La6Ge3I5 (C2/m): calculated and measured properties

Volume
- calculated, r²SCAN+rVV10: 36.23 Å³/atom
- calculated, PBE: 37.48 Å³/atom
- expt.: 35.78 Å³/atom (diffraction)